Simulation summary

Sr6ScCr(BO3)6 in #148 / HSE06 / ε_inf: 3.08 / refractive index n: 1.76 / birefringence Δn: 0.037 / sub-bandgap reflectance: 0.075 / electronic dipole polarizability: 37.3 Å³ per formula unit
RbVO2(SO4)·3H2O in #4 / r²SCAN / ε_inf: 2.61 / lattice contribution to the static dielectric constant: 3.54 / refractive index n: 1.62 / birefringence Δn: 0.088 / sub-bandgap reflectance: 0.056 / electronic dipole polarizability: 16.3 Å³ per formula unit
SiP2Se6 in #146 / r²SCAN and r²SCAN+rVV10 / ε_inf: 8.33 / lattice contribution to the static dielectric constant: 3.16 / refractive index n: 2.89 / birefringence Δn: 0.811 / sub-bandgap reflectance: 0.236 / electronic dipole polarizability: 37.1 Å³ per formula unit
Ca4MgAl2Si3O14 in #1 / HSE06 / ε_inf: 2.70 / refractive index n: 1.64 / birefringence Δn: 0.005 / sub-bandgap reflectance: 0.059 / electronic dipole polarizability: 26.1 Å³ per formula unit [observed: Ca4MgAl2Si3O14 (phase not stated): refractive index 1.653 (at 589 nm, in the basal plane)]
BiSb3Te6 in #166 / r²SCAN and r²SCAN+rVV10 / ε_inf: 33.2 / lattice contribution to the static dielectric constant: 96.5 / refractive index n: 5.77 / birefringence Δn: 1.412 / sub-bandgap reflectance: 0.496 / electronic dipole polarizability: 73.0 Å³ per formula unit
TaVO4 in #14 / r²SCAN+U and HSE06 / ε_inf: 5.10 / lattice contribution to the static dielectric constant: 56.7 / refractive index n: 2.26 / birefringence Δn: 0.098 / sub-bandgap reflectance: 0.149 / electronic dipole polarizability: 9.21 Å³ per formula unit
CuAlBr4 in #112 / HSE06 / ε_inf: 3.37 / refractive index n: 1.84 / birefringence Δn: 0.036 / sub-bandgap reflectance: 0.087 / electronic dipole polarizability: 17.6 Å³ per formula unit
NaScSi2O6 pyroxene / HSE06 / ε_inf: 2.84 / refractive index n: 1.69 / birefringence Δn: 0.023 / sub-bandgap reflectance: 0.065 / electronic dipole polarizability: 10.3 Å³ per formula unit [observed: refractive index 1.715 (at 589 nm, middle principal value, optical measurement)]
scheelite ScVO4 / r²SCAN / ε_inf: 5.53 / lattice contribution to the static dielectric constant: 16.2 / refractive index n: 2.35 / birefringence Δn: 0.166 / sub-bandgap reflectance: 0.163 / electronic dipole polarizability: 8.98 Å³ per formula unit
TlCdCl3 in #62 / HSE06 / ε_inf: 3.81 / refractive index n: 1.95 / birefringence Δn: 0.017 / sub-bandgap reflectance: 0.104 / electronic dipole polarizability: 14.9 Å³ per formula unit
KPd2O3 in R-3m / HSE06 / ε_inf: 4.65 / refractive index n: 2.16 / birefringence Δn: 0.755 / sub-bandgap reflectance: 0.134 / electronic dipole polarizability: 13.1 Å³ per formula unit
YCrSeO6 in P-31c / r²SCAN+U and HSE06 / ε_inf: 3.93 / lattice contribution to the static dielectric constant: 9.19 / refractive index n: 1.98 / birefringence Δn: 0.168 / sub-bandgap reflectance: 0.109 / electronic dipole polarizability: 12.2 Å³ per formula unit
Sb2O(SO4)2 in P41212 / HSE06 / ε_inf: 3.09 / refractive index n: 1.76 / birefringence Δn: 0.094 / sub-bandgap reflectance: 0.075 / electronic dipole polarizability: 18.8 Å³ per formula unit
Y3O4Br in Cmcm / HSE06 / ε_inf: 3.62 / refractive index n: 1.90 / birefringence Δn: 0.018 / sub-bandgap reflectance: 0.097 / electronic dipole polarizability: 15.4 Å³ per formula unit
VC10N2H8F3 in #23 / r²SCAN+rVV10 and HSE06 / ε_inf: 2.96 / lattice contribution to the static dielectric constant: 1.21 / refractive index n: 1.72 / birefringence Δn: 0.446 / sub-bandgap reflectance: 0.070 / electronic dipole polarizability: 21.9 Å³ per formula unit
TlClO4 in #62 / HSE06 / ε_inf: 2.68 / refractive index n: 1.64 / birefringence Δn: 0.007 / sub-bandgap reflectance: 0.058 / electronic dipole polarizability: 8.56 Å³ per formula unit [observed: refractive index 1.6541 (at 589 nm, greatest principal value)]
Ba2MnTiO6 in #166 / HSE06 / ε_inf: 5.31 / refractive index n: 2.30 / birefringence Δn: 0.147 / sub-bandgap reflectance: 0.156 / electronic dipole polarizability: 18.4 Å³ per formula unit
Ag2HgGeTe3S in #8 / r²SCAN and r²SCAN+rVV10 / ε_inf: 12.0 / lattice contribution to the static dielectric constant: 4.37 / refractive index n: 3.47 / birefringence Δn: 0.661 / sub-bandgap reflectance: 0.305 / electronic dipole polarizability: 43.5 Å³ per formula unit
ScPSe2S2 in #2 / HSE06 / ε_inf: 5.82 / refractive index n: 2.41 / birefringence Δn: 0.434 / sub-bandgap reflectance: 0.171 / electronic dipole polarizability: 20.9 Å³ per formula unit
Zn4Se3S in #160 / r²SCAN / ε_inf: 6.16 / lattice contribution to the static dielectric constant: 3.14 / refractive index n: 2.48 / birefringence Δn: 0.006 / sub-bandgap reflectance: 0.181 / electronic dipole polarizability: 26.5 Å³ per formula unit
K3CaHP2O8 in C2/m / HSE06 / ε_inf: 2.41 / refractive index n: 1.55 / birefringence Δn: 0.037 / sub-bandgap reflectance: 0.047 / electronic dipole polarizability: 15.9 Å³ per formula unit [observed: K3CaHP2O8 (phase not stated): refractive index 1.55 (at 589 nm, middle principal value)]
Ba2MgAsP in #36 / HSE06 / ε_inf: 7.56 / refractive index n: 2.75 / birefringence Δn: 0.080 / sub-bandgap reflectance: 0.218 / electronic dipole polarizability: 25.5 Å³ per formula unit
Ag2Ga2Se3S in #5 / HSE06 / ε_inf: 6.63 / refractive index n: 2.57 / birefringence Δn: 0.056 / sub-bandgap reflectance: 0.194 / electronic dipole polarizability: 29.8 Å³ per formula unit
CsUF6 in #148 / HSE06 / ε_inf: 2.17 / refractive index n: 1.47 / birefringence Δn: 0.023 / sub-bandgap reflectance: 0.037 / electronic dipole polarizability: 10.3 Å³ per formula unit